{"compound": "CuAl5 (110) surface", "space_group": "Pmmm, #47", "system": "11.2 Å thick", "method": "EAM (force field)", "surface energy γ [J/m²]": 0.94}
{"compound": "PdTe", "space_group": "R3m", "system": "neutral Pd interstitial, 30-atom cell, Te-rich", "method": "optB88-vdW", "remark": "doubtful: it includes the strain energy of another functional's geometry", "ΔE_f [eV]": 1.14}
{"compound": "HfZrW4", "space_group": "F-43m", "method": "HSE12s", "density of states within about 0.4 eV of the Fermi energy [states/eV per atom]": 0.332}
{"compound": "ordered Ta0.75Nb0.25Mo", "space_group": "Im-3m, #229", "method": "DFT (r2SCAN)", "density of states within about 0.4 eV of the Fermi energy [states/eV per atom]": 0.740, "stiffness matrix element C12 [GPa]": 156.4, "stiffness matrix element C44 [GPa]": 60.58, "energy of mixing ΔE_mix (reference states: Ta3Mo5 and Ta3Nb5, both in space group Im-3m) [meV/atom]": -45.72}
{"compound": "Ba2Ir3O9", "space_group": "I23, #197", "system": "nitrogen incorporated on the oxygen sublattice (N_O) (site 1 of 2), 1 in every 18 substituted", "method": "DFT (r2SCAN)", "substitution energy E_sub [eV]": 3.05}
{"compound": "NaMn3O6", "space_group": "C2/m", "method": "hybrid DFT (HSE06)", "remark": "doubtful", "calculated HOMO-LUMO gap [eV]": 1.318}
{"compound": "La3Cu4Al4", "space_group": "I-42m, #121", "system": "cobalt incorporated on the copper sublattice (Co_Cu), 1 in every 12 substituted", "method": "r2SCAN+rVV10", "density of states within about 0.4 eV of the Fermi energy [states/eV per atom]": 0.582}
{"compound": "NbMoCr4", "space_group": "F-43m, #216", "system": "neutral molybdenum-on-chromium antisite (Mo_Cr), 24-atom host supercell", "method": "DFT (PBEsol)", "density of states within about 0.4 eV of the Fermi energy [states/eV per atom]": 1.259}
{"compound": "thorium oxyselenide", "space_group": "P4/nmm, #129", "method": "DFT (PBEsol)", "lattice parameter a [Å]": 3.999, "c-axis length [Å]": 6.992, "ρ_calc [g/cc]": 9.711, "average nearest-neighbor distance [Å]": 2.625, "average distance d_avg from Th to the 4 nearest atoms [Å]": 2.395, "measured": "a = 4.038, c = 7.019 Å (PbFCl type, X-ray diffraction), density = 9.61 g/cm³ (PbFCl type, directly measured density)"}
{"compound": "Co8Si", "space_group": "I4/mmm, #139", "method": "DFT (r2SCAN)", "cell volume per atom [A^3/atom]": 10.9}
{"compound": "TiWO3", "space_group": "C2/m, #12", "method": "DFT (PBEsol)", "Debye temperature derived from elastic moduli [K]": 474.2}
{"compound": "TiNb5Al2C4", "space_group": "P3m1, #156", "system": "tin incorporated on the niobium sublattice (Sn_Nb) (site 2 of 5), 1 in every 20 substituted", "method": "hybrid DFT (HSE06)", "substitution energy E_sub [eV]": 4.51}
{"compound": "PbTe", "space_group": "P63/mmc", "system": "(11-20) surface, 13.5 Å film", "method": "optB88-vdW", "remark": "doubtful: it includes the strain energy of another functional's geometry", "surface energy γ [J/m²]": 0.43}
{"compound": "Sr2SbSnP", "space_group": "P21/m", "method": "HISS", "calculated minimum direct energy gap [eV]": 1.465}
{"compound": "RbAgO2", "space_group": "C2/c", "system": "N substituting for O, 1 in 16", "method": "r2SCAN+D4", "total spin magnetic moment of the cell [μB]": 1, "largest local magnetic moment (spin contribution) [μB]": 0.786}
{"compound": "rhodium sesquioxide(II)", "system": "(100) face, 14.5 Å thick", "method": "hybrid DFT (HSE06)", "calculated bandgap [eV]": 2.17, "measured": "bulk Rh2O3 (corundum, R-3c): optical gap = 1.22 eV (298 K, indirect, reflectance)"}
{"compound": "DyTl", "space_group": "Pm-3m", "method": "DFT (PBEsol)", "cell volume per atom [A^3/atom]": 26.8, "measured": "volume = 26.22 Å³/atom (diffraction)"}
{"compound": "LaTiSnO6", "space_group": "I-4, #82", "method": "LDA+U", "density of states within about 0.4 eV of the Fermi energy [states/eV per atom]": 0.678}
{"compound": "Mg9Si5", "space_group": "P63/m", "method": "r2SCAN+SOC", "remark": "doubtful: it includes the strain energy of another functional's geometry", "formation energy [eV atom⁻¹]": -0.13}
{"compound": "YO2", "space_group": "C2/m, #12", "method": "SevenNet-0 (machine-learned potential)", "formation energy [eV atom⁻¹]": -2.94}
{"compound": "Sr2Pd4P3 (100) surface", "space_group": "I-4m2, #119", "system": "6.3 Å thick", "method": "HISS", "remark": "doubtful: it includes the strain energy of another functional's geometry", "surface energy γ [J/m²]": 1.13}
{"compound": "LiFeCl4 (100) surface", "space_group": "I-4, #82", "system": "11.1 Å thick", "method": "SCAN+rVV10", "remark": "doubtful: it includes the strain energy of another functional's geometry", "surface energy γ [J/m²]": 0.16}
{"compound": "NaGdSe2 (11-20) surface", "space_group": "R-3m, #166", "system": "4.1 Å thick", "method": "DFT (r2SCAN)", "electron affinity [eV]": 2.76}
{"compound": "MnAg3Se4", "space_group": "I-42m", "system": "(100) surface, 14.6 Å film", "method": "hybrid DFT (HSE06)", "magnetic moment per atom [μB/atom]": 0.25}
{"compound": "NbMoO4", "space_group": "I-4m2", "method": "DFT (PBEsol)", "cell volume per atom [A^3/atom]": 11.1}
{"compound": "Sc4Au3Sn", "space_group": "R-3m, #166", "method": "hybrid DFT (HSE06)", "calculated bandgap [eV]": 0.00}
{"compound": "MgRuNiAl (110) surface", "space_group": "F-43m, #216", "system": "8.4 Å thick", "method": "DFT (PBEsol)", "workfunction [eV]": 4.32}
{"compound": "Ni6Cu7Al", "space_group": "Amm2, #38", "system": "zinc incorporated on the nickel sublattice (Zn_Ni) (site 1 of 6), x_Zn = 8.33%", "method": "DFT (r2SCAN)", "lattice parameter a [Å]": 4.120, "lattice constant b [Å]": 2.544, "c-axis length [Å]": 30.06, "average bond length at the dopant site (12 nearest neighbors) [Å]": 2.547, "change in average atomic volume [%]": 1.075}
{"compound": "ScAlN2", "system": "(001) film, about 8 Å thick ({100} on the underlying cubic axes)", "method": "HSE12", "calculated minimum direct energy gap [eV]": 2.285}
{"compound": "LaRuPdSi2 (100) surface", "space_group": "I-4m2, #119", "system": "6.2 Å thick", "method": "DFT (PBEsol)", "workfunction [eV]": 3.88}
{"compound": "SrAgIn", "space_group": "P-62m, #189", "method": "PET-OMAD-S (machine-learned potential)", "stiffness matrix element C44 [GPa]": 27.67, "Poisson's ratio (Hill)": 0.323, "polycrystalline longitudinal elastic wave velocity v_l [km s⁻¹]": 3.171, "isotropic aggregate V_S [km s⁻¹]": 1.622, "Debye temperature derived from elastic moduli [K]": 182.3}
{"compound": "Sr2Rh4BiSb3", "space_group": "C222, #21", "system": "tin incorporated on the antimony sublattice (Sn_Sb) (5-fold site), 1 in every 9 substituted", "method": "PET-MAD-S 1.6 (machine-learned potential)", "substitution energy E_sub [eV]": 0.19}